First-principles data

Compound & Symmetry & Functional & Result & expt. \\
\hline
calcite-type lutetium borate & - & PBE & density 6.669 g/cm^3; mean NN distance 1.563 angstrom; unit cell dimension a 4.962 angstrom; cell parameter along the c axis 16.38 angstrom; mean distance between the lutetium site and the 6 closest atoms 2.260 angstrom & a = 4.915, c = 16.212 Å (diffraction); LuBO3 (phase not stated): density = 6.9 g/cm³ \\
Cd4Ga2O7 & P63/mmc & PBEsol & density 6.536 g/cm^3; mean NN distance 2.088 angstrom; unit cell dimension a 3.370 angstrom; cell parameter along the c axis 36.22 angstrom; mean distance between the cadmium site and the 4 closest atoms 2.161 angstrom & - \\